First-principles data

1. Cu, P = 6 GPa: PET-OMAD-S (machine-learned potential) longitudinal wave velocity of the polycrystalline aggregate 5.215 km s⁻¹, aggregate shear-wave velocity V_S 2.488 km s⁻¹, Debye temperature Θ_D from the average sound velocity 375.6 K [experiment: Cu (A1 (fcc), Fm-3m) at ambient pressure: transverse speed of sound 2320 m/s; Cu (Fm-3m) at ambient pressure: longitudinal speed of sound 4759 m/s (annealed), Debye temperature 343 K (compiled low-temperature limit)]
2. NaCl-type LuS: MACE-MPA-0 (machine-learned potential) longitudinal wave velocity of the polycrystalline aggregate 4.393 km s⁻¹, aggregate shear-wave velocity V_S 2.341 km s⁻¹, Debye temperature Θ_D from the average sound velocity 288.2 K
3. rock-salt ScS (Fm-3m), at 2.5 GPa: PET-OMAD-S (machine-learned potential) longitudinal wave velocity of the polycrystalline aggregate 7.140 km s⁻¹, aggregate shear-wave velocity V_S 3.991 km s⁻¹, Debye temperature Θ_D from the average sound velocity 518.2 K
4. cubic AlB3As4 (P-43m, cubic): DFT (PBEsol) longitudinal wave velocity of the polycrystalline aggregate 6.905 km s⁻¹, aggregate shear-wave velocity V_S 4.201 km s⁻¹, Debye temperature Θ_D from the average sound velocity 549.5 K